Simulation summary

## C15 Laves phase BaRh₂
GGA-PBEsol results
lattice constant a: 7.761 Å
density: 9.752 g/cm³
mean distance to the nearest neighbour: 2.902 Å
measured: a = 7.852 Å (C15)

## InGa5P3As3 (P3m1), at 4.5 GPa
GGA-PBE results
lattice constant a: 3.952 Å
lattice constant c: 19.41 Å
density: 4.941 g/cm³
mean distance to the nearest neighbour: 2.386 Å

## monoclinic indium monosulfide (C2/m), +2% biaxial strain in the (010) plane
PBE+D3(BJ) results
lattice constant a: 11.90 Å
lattice constant b: 3.920 Å
lattice constant c: 4.328 Å
density: 5.172 g/cm³
mean distance to the nearest neighbour: 2.580 Å
shortest distance from In to its first shell of neighbours: 2.580 Å
measured: unstrained InS (Pnnm): density = 5.18 g/cm³

## monoclinic ordered Ge₀.₅Si₀.₅O₂ (P2₁), -1.5% uniaxial strain along [100]
GGA-PBEsol results
lattice constant a: 4.924 Å
lattice constant b: 5.039 Å
lattice constant c: 7.039 Å
density: 3.132 g/cm³
mean distance to the nearest neighbour: 1.666 Å
shortest distance from O to its first shell of neighbours: 1.619 Å

## Ge1 Sb2 Se2 Te2, 2D sheet
GGA-PBEsol results
lattice constant a: 4.054 Å
mean distance to the nearest neighbour: 2.839 Å
height between the outermost atoms: 10.61 Å
shortest distance from Ge to its first shell of neighbours: 2.633 Å
longest distance from Ge to its first shell of neighbours: 2.633 Å

## PbTiO3 (P4mm)
LDA results
lattice constant a: 3.865 Å
lattice constant c: 4.032 Å
density: 8.355 g/cm³
mean distance to the nearest neighbour: 2.001 Å
shortest distance from Pb to its first shell of neighbours: 2.516 Å
longest distance from Pb to its first shell of neighbours: 2.756 Å
measured: a = 3.889 Å (macedonite, tetragonal), density = 7.72 g/cm³ (ceramic)

## trigonal B1 N2 Sc1 (P3m1), at 5 GPa
r²SCAN results
lattice constant a: 3.039 Å
lattice constant c: 4.941 Å
density: 3.520 g/cm³
mean distance to the nearest neighbour: 1.679 Å
shortest distance from Sc to another atom: 1.964 Å

## monoclinic Ge1 O6 Si1 W1 (P2)
rev-vdW-DF2 results
lattice constant a: 5.385 Å
lattice constant b: 4.998 Å
lattice constant c: 5.811 Å
density: 4.160 g/cm³
mean distance to the nearest neighbour: 1.694 Å
β of the conventional cell: 103.8 °

## EuIr4B4 (P42/n)
PBE+U results
lattice constant a: 7.722 Å
lattice constant c: 3.975 Å
measured: a = 7.622, c = 3.977 Å (diffraction)

## monoclinic Co1 Ge1 Ni1 Si1 (P2₁), -1.2% uniaxial strain along [100]
GGA-PBE results
lattice constant a: 4.507 Å
lattice constant b: 4.601 Å
lattice constant c: 4.604 Å
density: 7.597 g/cm³
mean distance to the nearest neighbour: 2.345 Å
shortest distance from Co to its first shell of neighbours: 2.310 Å

## monoclinic Mg1 O6 Zn5 (Cm), -1.2% biaxial strain in the (001) plane
GGA-PBE results
lattice constant a: 16.86 Å
lattice constant b: 3.254 Å
lattice constant c: 5.340 Å
density: 5.069 g/cm³
mean distance to the nearest neighbour: 1.988 Å
shortest distance from Zn to its first shell of neighbours: 1.991 Å

## tetragonal Al1 N3 Sc1 Y1 (I4mm), at 9 GPa
GGA-PBE results
lattice constant a: 3.215 Å
lattice constant c: 13.28 Å
density: 4.909 g/cm³
mean distance to the nearest neighbour: 2.056 Å
shortest distance from Y to its first shell of neighbours: 2.258 Å
longest distance from Y to its first shell of neighbours: 2.388 Å

## monoclinic lithium zinc germanate (C2/m)
GGA-PBEsol results
lattice constant a: 9.743 Å
lattice constant b: 2.907 Å
lattice constant c: 5.134 Å
density: 5.031 g/cm³
mean distance to the nearest neighbour: 1.967 Å
β of the conventional cell: 101.4 °

## trigonal Ag3 Co2 Cu11 (P3m1), -2.4% uniaxial strain along [0001]
LDA results
lattice constant a: 2.598 Å
lattice constant c: 32.37 Å
density: 10.01 g/cm³
mean distance to the nearest neighbour: 2.479 Å
shortest distance from Cu to its first shell of neighbours: 2.428 Å
longest distance from Cu to its first shell of neighbours: 2.657 Å

## trigonal sulfur (P3₁21)
GGA-PBE results
remark: doubtful
lattice constant a: 5.032 Å

## orthorhombic N2 Nb1 V1 (Pmm2), +0.8% biaxial strain in the (001) plane
GGA-PBE results
lattice constant a: 2.798 Å
lattice constant b: 2.890 Å
lattice constant c: 4.919 Å
density: 7.173 g/cm³
mean distance to the nearest neighbour: 2.144 Å
shortest distance from N to its first shell of neighbours: 2.118 Å

## tetragonal C1 Fe1 Mn2 Sn1 (P4/mmm), at 2 GPa
GGA-PBE results
lattice constant a: 3.860 Å
lattice constant c: 3.882 Å
density: 8.510 g/cm³
mean distance to the nearest neighbour: 2.092 Å
shortest distance from Fe to its first shell of neighbours: 1.941 Å
longest distance from Fe to its first shell of neighbours: 1.941 Å

## Sn9Si7 (Cm)
r²SCAN results
lattice constant a: 8.601 Å
lattice constant b: 8.581 Å
lattice constant c: 12.15 Å
density: 4.685 g/cm³
mean distance to the nearest neighbour: 2.572 Å
β of the conventional cell: 90.19 °

## HfSiC2 (P63mc)
GGA-PBEsol results
lattice constant a: 3.344 Å
lattice constant c: 10.72 Å
density: 7.378 g/cm³
mean distance to the nearest neighbour: 1.945 Å
shortest distance from C to its first shell of neighbours: 1.853 Å
longest distance from C to its first shell of neighbours: 2.227 Å

## CoCu3 (Cmmm)
GGA-PBEsol results
lattice constant a: 5.053 Å
lattice constant b: 7.193 Å
lattice constant c: 2.452 Å
density: 9.300 g/cm³
mean distance to the nearest neighbour: 2.452 Å

## Lu2ScAlO6 (I4/m), at 9 GPa
r²SCAN results
lattice constant a: 5.275 Å
lattice constant c: 7.547 Å
density: 8.190 g/cm³
mean distance to the nearest neighbour: 1.943 Å
shortest distance from O to its first shell of neighbours: 1.801 Å
longest distance from O to its first shell of neighbours: 2.287 Å

## In2PSb (R3m), at 4 GPa
GGA-PBEsol results
lattice constant a: 4.269 Å
lattice constant c: 21.09 Å
density: 5.724 g/cm³
mean distance to the nearest neighbour: 2.561 Å
shortest distance from In to its first shell of neighbours: 2.493 Å
longest distance from In to its first shell of neighbours: 2.745 Å

## tetragonal ordered Sc₀.₅Al₀.₅N (I4₁/amd), at 9 GPa
GGA-PBE results
lattice constant a: 4.333 Å
lattice constant c: 8.323 Å
density: 4.249 g/cm³
mean distance to the nearest neighbour: 2.026 Å

## hexagonal lutetium phosphate (P6₂22)
GGA-PBEsol results
lattice constant a: 6.763 Å
lattice constant c: 6.191 Å
density: 5.483 g/cm³
mean distance to the nearest neighbour: 1.659 Å
shortest distance from Lu to another atom: 2.251 Å
measured: LuPO4 (I41/amd): density = 6.53 g/cm³